Calculations on NbAgCo4 [F-43m] with optPBE-vdW yield a bulk modulus of 179 GPa.
With GGA-PBEsol, we obtain for orthorhombic TaW5Li4 [Cmmm] a bulk modulus of 74 GPa.
Calculations on CO2 [P43212] with PET-OMAD-S (machine-learned potential) yield a bulk modulus of 133 GPa. In experiments on CO2 (Pa-3), the bulk modulus is 8 GPa (from measured speeds of sound).
Calculations on Au2S [Pn-3m] (at 1 GPa) with GGA-PBEsol yield a bulk modulus of 87 GPa. Experiment gives Au2S (cubic cuprite-type, Pn-3m) at ambient pressure a bulk modulus of 16.4 GPa (powder, 300 K, diamond-anvil cell synchrotron XRD).
With PET-OMAD-S (machine-learned potential), we obtain for tetragonal Ca2MgNBi [P4/mmm] a bulk modulus of 63 GPa.
With GGA-PBEsol, we obtain for Sn4BN3 [Pm-3m] a bulk modulus of 150 GPa.
Calculations on Sc4GaN5 [I4/m] with GGA-PBEsol yield a bulk modulus of 212 GPa.
Calculations on trigonal Hg3Ga3Te2SeI3 [P31m] with PET-MAD-S 1.6+D3(BJ) (machine-learned potential) yield a bulk modulus of 24 GPa.
With MACE-MPA-0 (machine-learned potential), we obtain for monoclinic Al2BNP2 [Cm] a bulk modulus of 100 GPa.
With MACE-MPA-0 (machine-learned potential), we obtain for Ba3OSe2 [P-3m1] a bulk modulus of 39 GPa.
With GGA-PBEsol, we obtain for hexagonal La2GaAl2Ge [P-6m2] a bulk modulus of 74 GPa.
With HSE06, we obtain for monoclinic Ba2HgAsSb [P2_1/m] a bulk modulus of 28 GPa.
Calculations on tetragonal Rh2ZnIn [P4/mmm] with PET-MAD-S 1.6 (machine-learned potential) yield a bulk modulus of 161 GPa.
With PET-OMat-S (machine-learned potential), we obtain for Na2Mg2SbP [P4mm] (1 + 1 superlattice) a bulk modulus of 31 GPa.
Calculations on tetragonal Ag5Cu3 [P4/mmm] with GGA-PBEsol yield a bulk modulus of 132 GPa.
With MACE-MPA-0 (machine-learned potential), we obtain for rhombohedral palladium silicide [R-3m] a bulk modulus of 151 GPa.